Calculated properties

crystal  space group  observed  functional  remark  V/N [Å³ per atom]
Mn6PdPt3Ni4  P1  -  PBEsol  not the ground state  13.1
trirutile Ta2VO6  -  volume = 11.05 Å³/atom (diffraction)  PBEsol  not the ground state  11.3